HfPdNiCu in Pmmm by DFT-PBEsol -> K_0 181 GPa
K2ThGeSeS3 in No. 6 by PET-OMat-S (machine-learned potential) -> E_f -1.29 eV per atom
YMoSi in No. 129 by DFT-r2SCAN -> wavenumber of the lowest-lying optical phonon at the Brillouin zone centre (negative if imaginary) 128.5 1/cm
CsNaCdS2 in I-4m2 by TPSS -> cell volume per atom 29.0 Å3/atom
W-phase MgYZn2 by DFT-r2SCAN -> near-Fermi-level density of states (DOS, window half-width ≈ 0.2 eV) 0.324 states/eV per atom, average Fermi velocity 8.299 10⁵ m/s, direction-averaged Drude plasma frequency 5.658 eV, ρ × λ (directional average) 13.55 10⁻¹⁶ Ω m²
Sc2In2AlN5 in No. 160, at 8 GPa by DFT-PBEsol (remark: without LO-TO splitting) -> ω_max(Γ) 684 1/cm
FeTaCSe2 in No. 156 by rVV10 -> elastic constant C33 63.22 GPa, elastic constant C44 13.88 GPa, Poisson's ratio (Voigt–Reuss–Hill average) 0.273
V4InSnC2 in No. 187 by DFT-PBEsol (remark: without LO-TO splitting) -> ω_max(Γ) 690 1/cm
K2Rb2SeTe in No. 160 by RPA@r²SCAN -> E_f -1.23 eV per atom
MgPd5 in No. 65 by EAM (force field) -> K_0 148 GPa
PbS2 in P63mc by vdW-DF-C09 (remark: doubtful: it relaxed to a cell whose proportions differ from the given one's by over 8%) -> calculated band gap E_g 0.00 eV
CaNbB4 in No. 191 by DFT-HSE06 -> E_f -0.56 eV per atom
SiBr2Cl in No. 12, at 2 GPa by MACE-MPA-0+D3(BJ) (machine-learned potential) -> wavenumber of the lowest-lying optical phonon at the Brillouin zone centre (negative if imaginary) 28.44 1/cm
SrIn2P2 in No. 166 by PET-OMat-S (machine-learned potential) -> cell volume per atom 26.9 Å3/atom [lab value: SrIn2P2 (P63/mmc): volume 25.86 Å³/atom (90 K, diffraction)]
BeAg2SnS4 in I-42m by DFT-PBEsol (remark: doubtful: the gap is so narrow that the bands may be inverted) -> orientationally averaged effective hole mass (harmonic average) 0.198 mₑ
Ti3Pt3Ge2C in No. 119 by DFT-PBEsol -> orientationally averaged effective hole mass (harmonic average) 0.579 mₑ, Hill shear modulus 38.69 GPa, E_VRH 108.0 GPa, elastic constant C11 253.9 GPa, elastic constant C12 101.5 GPa
CdBeZn2S4 in No. 156, [1-100], [0001] shear strain component = +2.25% by DFT-HSE06 -> calculated lowest direct bandgap 2.942 eV
Fr2K2OBr2 in I4/mmm by r²SCAN+D3(BJ)-ATM -> calculated lowest direct bandgap 1.423 eV
Sn3PbSe2Te2 in No. 42 by rMS-RPBEl -> cell volume per atom 31.2 Å3/atom
MnCo5 in P-62m by PBEsol+SOC (remark: doubtful) -> net magnetic moment μ 0.52 Bohr magnetons per atom
SrMg2Sn2 in No. 139 by DFT-r2SCAN -> near-Fermi-level density of states (DOS, window half-width ≈ 0.2 eV) 0.291 states/eV per atom, direction-averaged Drude plasma frequency 2.685 eV, unscreened plasma energy in the basal plane 2.724 eV, free-carrier plasma energy in the c direction 2.606 eV, ρ × λ (directional average) 41.23 10⁻¹⁶ Ω m², basal-plane resistivity scaling figure of merit (ρ_0λ) 41.75 10⁻¹⁶ Ω m²
LuSbCl6 in No. 5 by HSEsol -> calculated lowest direct bandgap 4.457 eV
MgCdAg2 in No. 225 by N12-SX -> near-Fermi-level density of states (DOS, window half-width ≈ 0.2 eV) 0.236 states/eV per atom, average Fermi velocity 15.42 10⁵ m/s
As2SSe2 in No. 12 by HSE06+D3(BJ) -> cell volume per atom 20.8 Å3/atom